First-principles data

sodium magnesium arsenide (NaMgAs) in P4/nmm / GW (G₀W₀@PBE) / calculated E_gap: 1.9 eV
magnesium monoxide, under 6 GPa / GGA-PBEsol / lattice constant a: 4.162 Å / theoretical density: 3.714 g cm⁻³ / mean nearest-neighbour (NN) spacing: 2.081 Å / minimum distance from Mg to its nearest neighbors: 2.081 Å / longest Mg bond length in the first coordination shell: 2.081 Å / volume change: -3.460 %; vs experimental value: MgO (magnesia, Fm-3m) at ambient pressure: density = 3.58 g/cm³; MgO (periclase, Fm-3m) at ambient pressure: a = 4.211 Å (powder, from sulfate calcined at 1200-1500 C, 30 nm crystallites)
intermetallic LaSnPb2 in P4/mmm / PET-OMAD-S (machine-learned potential) / bulk modulus B: 48 GPa
C3Si2Ti in P3m1, (0001) biaxial strain, ε = +1.5% / GGA-PBEsol / volume per atom: 11 Å³/atom
CuPt-ordered InAlP2 in R3m / PET-OMAD-S (machine-learned potential) (remark: without LO-TO splitting) / highest phonon wavenumber at q = 0 (without LO–TO splitting): 412 cm⁻¹
rock-salt YSe in Fm-3m / GGA-PBEsol / volume per atom: 23 Å³/atom; vs experimental value: volume = 23.76 Å³/atom (diffraction)
anti-NiAs-type niobium(III) nitride, (0001) biaxial strain, ε = +2.4% / PET-MAD-S 1.6 (machine-learned potential) / volume per atom: 11 Å³/atom; vs experimental value: unstrained NbN (P63/mmc): volume = 10.55 Å³/atom (diffraction)
InB3P4 in P-4m2 / GFN1-xTB (tight binding) (remark: without LO-TO splitting) / highest phonon wavenumber at q = 0 (without LO–TO splitting): 706 cm⁻¹
intermetallic CsBi in P4/mmm / GGA-PBEsol / bulk modulus B: 25 GPa
NaZn3 in Pm-3m / r²SCAN / volume per atom: 17 Å³/atom
indium monochloride in Fm-3m / PBE+SOC / CBM effective mass: 0.30 mₑ
ClFNa2 in P4/mmm / GGA-PBE / volume per atom: 19 Å³/atom
intermetallic PtAl3 in P-6m2 / PET-OMAD-S (machine-learned potential) / shear modulus (VRH average): 26.13 GPa / Young's modulus (Voigt–Reuss–Hill average): 72.41 GPa / elastic constant C11: 119.0 GPa / elastic constant C12: 92.96 GPa / elastic constant C13: 81.75 GPa / elastic constant C33: 223.9 GPa
antifluorite dirubidium selenide in Fm-3m, (001) biaxial strain, ε = -1.5% / GGA-PBEsol / CBM effective mass: 0.31 mₑ
EuGe2-type calcium disilicide / r²SCAN / formation energy per atom: -0.4 eV per atom; vs experimental value: CaSi2 (R-3m): formation enthalpy = -151.04 kJ/mol
fluorite-type platinum dialuminide in Fm-3m / GGA-PBEsol / formation energy per atom: -0.9 eV per atom; vs experimental value: formation enthalpy = -0.8706 eV/atom (quoted from the de Boer and Pretorius compilations)
L11 PtCu in R-3m, +4.5% uniaxial strain along [0001] / SevenNet-0 (machine-learned potential) / total energy per atom referenced to zero strain: 17.86 meV atom⁻¹ / uniaxial stress σ (positive in tension): 8.380 GPa
cubic zinc monosulfide, +3% (001) biaxial strain, out-of-plane dimension fixed / GGA-PBEsol / mean nearest-neighbour (NN) spacing: 2.364 Å / minimum distance from S to its nearest neighbors: 2.364 Å / longest S bond length in the first coordination shell: 2.364 Å
stishovite (silicon(IV) oxide), under 16 GPa / GGA-PBEsol / volume change: -4.811 %
AlB2-type YB2 in P6/mmm / r²SCAN / ρ0λ within the basal plane: 11.17 10⁻¹⁶ Ω m² / ρλ figure of merit for c-axis transport: 14.98 10⁻¹⁶ Ω m²
lead gallium tin hydride (PbGaSnH) in P3m1 / LDA / average Fermi velocity: 5.843 10⁵ m/s
half-Heusler hafnium nickel stannide in F-43m / LDA / calculated lowest direct bandgap: 1.070 eV
α-trimagnesium diantimonide / r²SCAN / volume per atom: 26 Å³/atom; vs experimental value: volume = 26.18 Å³/atom (diffraction)
KCaF3 in Pm-3m / r²SCAN / theoretical density: 2.608 g cm⁻³ / mean nearest-neighbour (NN) spacing: 2.396 Å / lattice constant a: 4.426 Å / mean distance between the potassium site and the 12 closest atoms: 3.130 Å; vs experimental value: KCaF3 (Pnma): density = 2.67 g/cm³ (single crystal, laser host, lightly Yb-doped)
BGaP2 in P3m1, under 1.5 GPa / LDA / volume per atom: 15 Å³/atom
cubic Laves phase HfNi2 / GGA-PBEsol / average DOS within approximately ±0.2 eV of the Fermi level: 0.642 states/eV per atom / shear modulus (VRH average): 90.76 GPa / Young's modulus (Voigt–Reuss–Hill average): 236.0 GPa / elastic constant C11: 303.7 GPa / elastic constant C12: 143.1 GPa / elastic constant C44: 98.48 GPa
B2NP in P-4m2, [001] axis strained uniaxially by -0.5% / GFN1-xTB (tight binding) / total energy per atom referenced to zero strain: 0.270 meV atom⁻¹ / uniaxial stress σ (positive in tension): -1.952 GPa
antifluorite dimagnesium silicide, (001) biaxial strain, ε = -2.25% / GGA-PBEsol / volume per atom: 20 Å³/atom; vs experimental value: unstrained Mg2Si (Fm-3m): volume = 21.34 Å³/atom (diffraction)
beryllium monoxide in F-43m / PBE+D3(BJ) / volume per atom: 7 Å³/atom; vs experimental value: BeO (P63mc): volume = 6.90 Å³/atom (diffraction)
zinc monoselenide in P6_3/mmc / PBE+D3(BJ) (remark: doubtful: it includes the strain energy of another functional's geometry) / total energy per atom referenced to the zinc-blende (B3) structure: 228.1 meV atom⁻¹
zinc silicon nitride in R-3m, [1-100] axis strained uniaxially by +1.5% / GGA-PBEsol / unit cell dimension c: 14.85 Å / theoretical density: 5.858 g cm⁻³ / mean nearest-neighbour (NN) spacing: 1.981 Å / minimum distance from Si to its nearest neighbors: 1.912 Å / longest Si bond length in the first coordination shell: 1.941 Å / mean strain normal to the load axis: -0.288 %
β-brass (CuZn) in Pm-3m / GGA-PBEsol / theoretical density: 8.699 g cm⁻³ / mean nearest-neighbour (NN) spacing: 2.519 Å / lattice constant a: 2.909 Å / mean distance between the zinc site and the 8 closest atoms: 2.519 Å; vs experimental value: density = 8.32 g/cm³ (zhanghengite, calculated from X-ray cell), a = 2.94 Å (β-brass, CsCl type, 298 K)